formula; space group; functional; result; experiment
Al2Si34C35O; Pmm2; r2SCAN; "decomposition energy (negative if stable) 25 meV per atom; cohesion energy 6.39 eV atom⁻¹"; -
Lu3Al3V2O12; Ia-3d; HSE06; calculated electronic band gap 3.19 eV; -
monoclinic WCaSr2O6; -; HSE06; calculated electronic band gap 4.67 eV; band gap 3.6 eV (powder, diffuse reflectance)
Ba-Pd-Pt compound BaPdPt2; P63/mmc, hexagonal; r2SCAN; magnetic moment per atom 0.00 μB per atom; -
Li6O2Te; Pmmn, orthorhombic; HSE06; calculated electronic band gap 2.16 eV; -
copper metasilicate; C2/m, monoclinic; r2SCAN+U+rVV10; cell volume per atom 13.9 Å^3/atom; CuSiO3 (R-3): volume 15.50 Å³/atom (diffraction)
cesium scandium oxide CsScO2; P63/mmc, hexagonal; HSE06; cell volume per atom 16.0 Å^3/atom; -
CeTeCl; Pnma; r2SCAN+rVV10; cell volume per atom 27.5 Å^3/atom; -